At the PW91 level, the (100) facet of WMo intermetallic (Cmmm) (9.4 Å thick layer) shows an electron work function of 3.46 eV.

According to SCAN, the (110) facet of hawleyite (cadmium(II) sulfide) (6.3 Å thick layer) has a calculated energy band gap of 2.06 eV. In the lab, bulk CdS (cubic, F-43m) shows a band gap of 2.5 eV (direct).

According to DFT (PBEsol), the (010) surface of In2GaN2As (Imm2) (7.5 Å film) has an electron work function of 4.23 eV.

At the LAK level, tin zinc oxide (Sn3ZnO4) (Pmm2) shows a calculated direct gap Eg,dir of 1.852 eV.

At the DFT (PBEsol) level, the (110) surface of Hf2TiC2O (I4/mmm) (6.8 Å film) shows a nearest-neighbor distance averaged over all atoms of 2.148 Å, a vertical distance between the film's topmost and bottommost nuclei of 4.658 Å and a minimum atomic pair distance r_min of 2.011 Å.

According to DFT (PBE), a Ru atom occupying a Co lattice site (Ru(Co)) in B2 cobalt monosilicide (substituted fraction x = 1/16) has a length of lattice vector a of 2.797 Å, an average nearest-neighbor distance at the 8-coordinate dopant site of 2.478 Å and a volumetric strain based on volume per atom of 1.364 %.

According to DFT (PBEsol), the (11-20) facet of cadmium mercury telluride (CdHgTe2) (P3m1) (4.6 Å thick layer) has a calculated direct gap Eg,dir of 1.897 eV.

At the r2SCAN+D3(BJ) level, a Fe atom occupying a Ga lattice site (Fe(Ga)) (site 2 of 2) in gallium(II) selenide (GaSe) (P-6m2) (substituted fraction x = 1/16) (remark: doubtful: the moment doesn't fit the electron count, so bands are partly filled on this k-mesh) shows a total magnetic moment per cell of 4.898 μB and a largest local magnetic moment (spin contribution) of 3.619 μB.

At the HSE06 hybrid DFT level, the (11-20) facet of silver copper chloride (AgCuCl2) (P3m1) (3.9 Å thick layer) shows a calculated energy band gap of 2.98 eV.

According to PBE+D3(BJ), a Hg atom occupying an In lattice site (Hg(In)) (site 1 of 7) in In7As6Sb (R3m) (14.3% Hg substitution) has a calculated occupied-unoccupied gap of 0.000 eV.

According to DFT (PBEsol), the (10-10) facet of titanium palladium germanide (TiPdGe) (P-62m) (7.6 Å thick layer) has an electron work function of 4.35 eV.

At the DFT (PBEsol) level, Nb3TaAl8 (Cm) shows a mean density of states in a window of roughly ±0.4 eV centred on EF of 0.428 states/eV per atom.

At the r2SCAN+D3(BJ) level, a two-dimensional structure of bismuth telluride iodide (BiTeI) (P6_3mc) (2 ML) shows a cleaving energy of 0.26 J m-2.

According to DFT-LDA, B substituting for C in a sheet of C (under +2% of biaxial strain in its plane, 5.56% B) (remark: doubtful) has an electron work function of 5.65 eV.

At the PBE0@PBE level, CdZnSSe (P3m1) shows a calculated direct gap Eg,dir of 2.912 eV. Experiment gives Cd0.5Zn0.5S0.5Se0.5 (wurtzite, P63mc) a band gap of 2.45 eV (film, 300 K, optical transmission).

According to r2SCAN meta-GGA, a neutral S vacancy in NiSbS (P213) (24-atom cell) has a mean radial shift ⟨Δr⟩ of the defect's first neighbours (negative if inward) of -0.036 Å and a max. displacement of host atoms of 0.432 Å.